Calculated properties

DFT (r2SCAN) predicts that AlB6N4P3 in R3m, No. 160 (+3% biaxial strain in the (0001) plane) has a unit-cell edge length a of 3.035 Å, a lattice constant c of 50.47 Å, a crystallographic density Dx of 2.979 g/cm3, a mean nearest-neighbour (NN) spacing of 1.689 Å, a shortest B nearest-neighbour distance of 1.518 Å and a longest B bond length in the first coordination shell of 1.948 Å.

DFT (r2SCAN) predicts that wurtzite ZnTe in P6_3mc, No. 186 (-0.75% uniaxial strain along [11-20]) has a unit-cell edge length a of 4.314 Å, a lattice constant c of 7.106 Å, a crystallographic density Dx of 5.626 g/cm3, a mean nearest-neighbour (NN) spacing of 2.641 Å, a shortest Zn nearest-neighbour distance of 2.641 Å and a longest Zn bond length in the first coordination shell of 2.650 Å. When unstrained ZnTe (P63mc) is measured, a = 4.27, c = 6.99 Å (diffraction). When unstrained ZnTe (zincblende, F-43m) is measured, the density is 5.64 g/cm³.

DFT (r2SCAN) gives CoAsTe in Pmn2_1, No. 31 a unit-cell edge length a of 3.726 Å, a cell length b of 4.959 Å, a lattice constant c of 5.984 Å, a crystallographic density Dx of 7.854 g/cm3 and a mean nearest-neighbour (NN) spacing of 2.423 Å.

DFT (r2SCAN) gives MgHfPtZn in F-43m (at 10 GPa) a unit-cell edge length a of 6.325 Å, a crystallographic density Dx of 12.16 g/cm3, a mean nearest-neighbour (NN) spacing of 2.739 Å, a shortest Zn nearest-neighbour distance of 2.739 Å, a longest Zn bond length in the first coordination shell of 2.739 Å and a relative volume variation of -6.292 %.

DFT (r2SCAN) gives VTa3Hf2C6 in P3m1, No. 156 a unit-cell edge length a of 3.172 Å, a lattice constant c of 15.39 Å, a crystallographic density Dx of 12.66 g/cm3 and a mean nearest-neighbour (NN) spacing of 2.218 Å.

DFT (r2SCAN) predicts that layered CrLiO2 has a unit-cell edge length a of 2.919 Å, a lattice constant c of 14.27 Å, a crystallographic density Dx of 4.301 g/cm3, a mean nearest-neighbour (NN) spacing of 2.030 Å and a mean interatomic distance between chromium and its 6 nearest neighbouring atoms of 1.996 Å. Experiment gives it a = 2.896, c = 14.34 Å (layered).

DFT-PBEsol predicts that InGaSb2 in Pmm2 has a unit-cell edge length a of 5.650 Å, a cell length b of 5.655 Å, a lattice constant c of 3.130 Å, a crystallographic density Dx of 7.108 g/cm3 and a mean nearest-neighbour (NN) spacing of 2.948 Å.

DFT (r2SCAN) gives ThNa2P2 in P-3m1, No. 164 (+4.5% uniaxial strain along [0001]) a unit-cell edge length a of 4.353 Å, a lattice constant c of 7.710 Å, a crystallographic density Dx of 4.462 g/cm3, a mean nearest-neighbour (NN) spacing of 2.861 Å, a shortest P nearest-neighbour distance of 2.836 Å and a longest P bond length in the first coordination shell of 3.279 Å.